Q: What does MACE-MPA-0 (machine-learned potential) give for Ta2TiSi6 in C222?
A: The arithmetic mean of the Voigt and Reuss shear moduli is 149.0 GPa and the Young's modulus (Voigt–Reuss–Hill average) is 365.4 GPa.

Q: What does DFT-r2SCAN give for zinc-blende GaSb in F-43m?
A: The arithmetic mean of the Voigt and Reuss shear moduli is 33.99 GPa, the Young's modulus (Voigt–Reuss–Hill average) is 84.17 GPa, the elastic stiffness constant C11 is 86.51 GPa, the elastic stiffness constant C12 is 37.09 GPa and the elastic stiffness constant C44 is 42.08 GPa.
In the lab, GaSb (F-43m) shows a shear modulus of 34.2 GPa (isotropic average of measured elastic constants), a Young's modulus of 88 GPa (zincblende, isotropic polycrystal average), a C11 of 88.34 GPa (single crystal, 300 K), a C12 of 40.23 GPa (cubic) and a C44 of 43.3 GPa (single crystal, 298 K, adiabatic).

Task: estimate the PET-MAD-S 1.6 (machine-learned potential) result for CsKClI in R3m.
Answer: arithmetic mean of the Voigt and Reuss shear moduli 6.82 GPa, Young's modulus (Voigt–Reuss–Hill average) 17.49 GPa, elastic stiffness constant C11 20.74 GPa, elastic stiffness constant C12 7.52 GPa, elastic stiffness constant C13 10.93 GPa and elastic stiffness constant C33 21.38 GPa

Q: What does GFN1-xTB (tight binding) give for Ga5AlAs6 in C222?
A: The arithmetic mean of the Voigt and Reuss shear moduli is 27.55 GPa and the Young's modulus (Voigt–Reuss–Hill average) is 70.17 GPa.

Q: What does DFT (LDA) give for B1 LiCl?
A: The arithmetic mean of the Voigt and Reuss shear moduli is 28.82 GPa, the Young's modulus (Voigt–Reuss–Hill average) is 69.45 GPa, the elastic stiffness constant C11 is 81.14 GPa, the elastic stiffness constant C12 is 18.25 GPa and the elastic stiffness constant C44 is 27.19 GPa.
Experiment gives LiCl (Fm-3m) a shear modulus of 19.23 GPa (rock salt, 295 K, Hill average of measured single-crystal constants, ultrasonic pulse), a Young's modulus of 47.97 GPa (NaCl structure, polycrystal, 298 K, Voigt-Reuss-Hill average of single-crystal constants, from single-crystal elastic constants), a C11 of 49.4 GPa (300 K), a C12 of 23.1 GPa (single crystal, 295 K) and a C44 of 24.95 GPa (B1, single crystal, 298 K, adiabatic).

Task: estimate the MACE-MPA-0+D3(BJ) (machine-learned potential) result for ordered Na0.5Li0.5S in P3m1.
Answer: arithmetic mean of the Voigt and Reuss shear moduli 13.05 GPa, Young's modulus (Voigt–Reuss–Hill average) 34.62 GPa, highest Γ-point phonon frequency of the simulation cell 469.8 1/cm, relative energy vs. P63/mmc ordering 27.36 meV per atom, Poisson's ratio (Hill) 0.327 and longitudinal wave velocity of the polycrystalline aggregate 4.897 km/s

Task: estimate the MACE-MPA-0 (machine-learned potential) result for LaPd5 in P6/mmm.
Answer: arithmetic mean of the Voigt and Reuss shear moduli 45.66 GPa, Young's modulus (Voigt–Reuss–Hill average) 121.0 GPa, elastic stiffness constant C11 173.1 GPa, elastic stiffness constant C12 92.97 GPa, elastic stiffness constant C13 74.12 GPa and elastic stiffness constant C33 207.7 GPa

Q: What does PET-MAD-S 1.6 (machine-learned potential) give for TaWMo2N4 in Pmm2?
A: The arithmetic mean of the Voigt and Reuss shear moduli is 129.7 GPa, the Young's modulus (Voigt–Reuss–Hill average) is 336.9 GPa, the Poisson's ratio (Hill) is 0.299, the longitudinal wave velocity of the polycrystalline aggregate is 6.046 km/s, the speed of sound (shear waves, polycrystal) is 3.236 km/s and the Debye temperature ΘD from the average sound velocity is 495.1 K.

Task: estimate the EAM (force field) result for CoPt2Ni in Pmmm.
Answer: arithmetic mean of the Voigt and Reuss shear moduli 60.91 GPa, Young's modulus (Voigt–Reuss–Hill average) 167.5 GPa, Poisson's ratio (Hill) 0.375, longitudinal wave velocity of the polycrystalline aggregate 4.294 km/s, speed of sound (shear waves, polycrystal) 1.919 km/s and Debye temperature ΘD from the average sound velocity 275.9 K

Q: What does DFT (LDA) give for Sn3SSeTe in P3m1 (remark: doubtful)?
A: The arithmetic mean of the Voigt and Reuss shear moduli is 33.79 GPa, the Young's modulus (Voigt–Reuss–Hill average) is 85.25 GPa, the elastic stiffness constant C11 is 104.3 GPa, the elastic stiffness constant C12 is 31.24 GPa, the elastic stiffness constant C13 is 46.00 GPa and the elastic stiffness constant C33 is 81.65 GPa.

Q: What does GFN1-xTB (tight binding) give for Sn2Si3Ge5 in I-4m2?
A: The arithmetic mean of the Voigt and Reuss shear moduli is 29.68 GPa, the Young's modulus (Voigt–Reuss–Hill average) is 78.31 GPa, the elastic stiffness constant C11 is 120.5 GPa, the elastic stiffness constant C12 is 41.13 GPa, the elastic stiffness constant C13 is 57.36 GPa and the elastic stiffness constant C33 is 97.42 GPa.

Task: estimate the GFN1-xTB (tight binding) result for rock-salt VN in Fm-3m.
Answer: arithmetic mean of the Voigt and Reuss shear moduli 46.58 GPa, Young's modulus (Voigt–Reuss–Hill average) 127.3 GPa, elastic stiffness constant C11 209.4 GPa, elastic stiffness constant C12 132.9 GPa, elastic stiffness constant C44 53.17 GPa and Poisson's ratio (Hill) 0.366
As measured, it has a shear modulus of 159 GPa (isotropic average) and a Young's modulus of 357 GPa (NaCl type). As measured, VN (Fm-3m) has a C44 of 133 GPa (film, line-focus acoustic microscopy) and a Poisson's ratio of 0.256 (film, VRH average of measured elastic constants). As measured, VN (cubic, Fm-3m) has a C11 of 537 GPa (epitaxial single-crystal film on MgO(001), 2.6 um thick, SAW velocity directional variation) and a C12 of 121 GPa (epitaxial single-crystal film on MgO(001), 1.2 um thick, SAW velocity directional variation).